Crystal  Symmetry  Case  Method  Result  experiment
HfPt₃S₈  P3̄m1  under biaxial strain of -1.5% in the (0001) plane  r2SCAN+D3(BJ)  a-axis length 3.513 Å; lattice parameter c 21.70 Å; density ρ 7.305 g/cm^3; mean nearest-neighbour (NN) spacing 2.413 Å; minimum first-shell coordination distance d_min of Pt 2.377 Å; distance from platinum to the furthest atom in its first coordination sphere 2.382 Å  -
GaAl₄P₅  I4̄  under biaxial strain of +0.8% in the (001) plane  r2SCAN  a-axis length 8.716 Å; lattice parameter c 5.426 Å; density ρ 2.679 g/cm^3; mean nearest-neighbour (NN) spacing 2.374 Å; minimum first-shell coordination distance d_min of Ga 2.375 Å; distance from gallium to the furthest atom in its first coordination sphere 2.375 Å  -
InGa2Al2Sb5  R3m  -  r2SCAN  a-axis length 4.408 Å; lattice parameter c 54.05 Å; density ρ 5.022 g/cm^3; mean nearest-neighbour (NN) spacing 2.677 Å  -
NbPd  P4/mmm  -  r2SCAN  a-axis length 2.799 Å; lattice parameter c 4.109 Å; density ρ 10.28 g/cm^3; mean nearest-neighbour (NN) spacing 2.799 Å; mean interatomic distance between niobium and its 12 nearest neighbouring atoms 2.835 Å  -
InGaS₃  Cmc2₁  under uniaxial strain of -1% in the [100] direction  r2SCAN+D3(BJ)  a-axis length 3.725 Å; unit cell dimension b 19.32 Å; lattice parameter c 6.166 Å; density ρ 4.203 g/cm^3; mean nearest-neighbour (NN) spacing 2.325 Å; minimum first-shell coordination distance d_min of S 2.230 Å  InGaS3 (Cmc21): a = 3.811, b = 19.06, c = 6.194 Å (on the paper's own axes)
MgCd₄S₅  I4̄  -  r2SCAN  a-axis length 9.220 Å; lattice parameter c 5.834 Å; density ρ 4.247 g/cm^3; mean nearest-neighbour (NN) spacing 2.496 Å  -
alpha-vanadium(V) oxide  Pmmn  -  r2SCAN  a-axis length 3.541 Å; unit cell dimension b 11.52 Å; density ρ 3.386 g/cm^3; mean nearest-neighbour (NN) spacing 1.687 Å; distance from oxygen to the furthest atom in its first coordination sphere 2.028 Å  a = 3.564, b = 11.512, c = 4.368 Å (292 K, diffraction, on the paper's own axes), density 3.357 g/cm³ (rhombic, 291 K)
In₂Al₂N₃P  Cm  under uniaxial strain of +1.5% in the [001] direction  r2SCAN  a-axis length 12.75 Å; unit cell dimension b 3.487 Å; lattice parameter c 6.129 Å; density ρ 4.869 g/cm^3; mean nearest-neighbour (NN) spacing 2.023 Å; minimum first-shell coordination distance d_min of P 2.273 Å  -
In₆PSb₅  Pmm2  -  r2SCAN  a-axis length 4.557 Å; unit cell dimension b 13.72 Å; lattice parameter c 6.430 Å; density ρ 5.487 g/cm^3; mean nearest-neighbour (NN) spacing 2.747 Å  -
Mg2Y3Sc  P4/mmm  -  r2SCAN  a-axis length 3.724 Å; lattice parameter c 12.23 Å; density ρ 3.526 g/cm^3; mean nearest-neighbour (NN) spacing 3.322 Å  -
ScInN₂  P4/nmm  under biaxial strain of +0.75% in the (001) plane  r2SCAN  a-axis length 3.270 Å; lattice parameter c 9.125 Å; density ρ 6.392 g/cm^3; mean nearest-neighbour (NN) spacing 2.245 Å; minimum first-shell coordination distance d_min of N 2.194 Å; distance from nitrogen to the furthest atom in its first coordination sphere 2.325 Å  -
Mg₂CdZnO₄  P4̄m2  P = 4 GPa  r2SCAN  a-axis length 3.276 Å; lattice parameter c 9.298 Å; density ρ 4.832 g/cm^3; mean nearest-neighbour (NN) spacing 1.982 Å; minimum first-shell coordination distance d_min of Mg 1.951 Å; distance from magnesium to the furthest atom in its first coordination sphere 1.951 Å  -